Calculated properties

Compound & Space group & System & Method & Result & lab value \\
\hline
CdZnSe2 & P-4m2 & start: r²SCAN & G₀W₀@r²SCAN & lowest direct E_g^QP (G0W0 from r2SCAN) 2.16 eV; G₀W₀/r²SCAN gap difference E_g(direct) − E_g(fundamental) 0.00 eV & CdZnSe2 (alloy, F-43m): band gap 2.1 eV (experimental value quoted from Adachi's 2009 compilation) \\
kesterite Ag2ZnSiSe4 & - & - & r²SCAN+rVV10 & equilibrium crystal shape (ECS) elongation 1.14; equilibrium morphology flatness 1; Wulff area fraction of the main facet family 67 %; weighted surface energy of the Wulff shape 0.49 J/m²; formation energy of a 5 nm nanoparticle -0.351 eV atom⁻¹; ECS sphericity 0.92 & - \\
Ca2GeO4 & Pbam & - & HSE06 & calculated E_g^dir 4.75 eV; ρ 4.37 g/cm^3; energy above the convex hull of competing phases 159 meV/atom & Ca2GeO4 (α): density 3.62 g/cm³ \\
Mg7ZnAl8O8N8 & P1 & - & HSE06 & ρ 3.24 g/cm^3; energy above the convex hull of competing phases 69 meV/atom & - \\